Calculations on CdMnTe2 (space group P-4m2, tetragonal) with MS-PBEl yield an atomic volume of 33.8 Å3/atom.
With r2SCAN, we obtain for Zr2Mg3 (space group R-3m, rhombohedral) (+2% isotropic strain within the (0001) plane) an atomic volume of 24.1 Å3/atom.
Calculations on KRb3Pd2H4 (space group Amm2) with r2SCAN yield an atomic volume of 23.0 Å3/atom.
In experiments on Ca2Ta2O7 (Fd-3m) at ambient pressure, the volume is 12.67 Å³/atom (diffraction). Calculations on Ca2Ta2O7 (calcium pyrotantalate) (space group Fd-3m, cubic) (at 2.5 GPa) with PBEsol yield an atomic volume of 12.6 Å3/atom.
Experimentally, CdSe (P63mc) has a volume of 28.05 Å³/atom (diffraction). Calculations on sphalerite-type cadmium selenide with AM05 yield an atomic volume of 28.6 Å3/atom.
With HISS, we obtain for In6P3AsSb2 (space group P3m1, trigonal) (-0.5% uniaxial strain parallel to [1-100]) an atomic volume of 28.4 Å3/atom.
Calculations on SrHN (space group I4mm, tetragonal) with r2SCAN yield an atomic volume of 14.4 Å3/atom.
Calculations on PbMgP2O8 (space group C2/m, monoclinic) with PBEsol yield an atomic volume of 12.0 Å3/atom.
Calculations on CsC (space group Immm, orthorhombic) with PET-OMat-S (machine-learned potential) yield an atomic volume of 36.4 Å3/atom.
Calculations on ZrHfCS (space group P63mc, hexagonal) with r2SCAN yield an atomic volume of 15.2 Å3/atom.
Calculations on Sn4PbS5 (space group R-3m, rhombohedral) with r2SCAN yield an atomic volume of 25.0 Å3/atom.
In the lab, ZrNi2Si2 (I4/mmm) at ambient pressure shows a volume of 13.61 Å³/atom (diffraction). With HSE06, we obtain for ZrNi2Si2 (space group I4/mmm) (at 10 GPa) an atomic volume of 12.9 Å3/atom.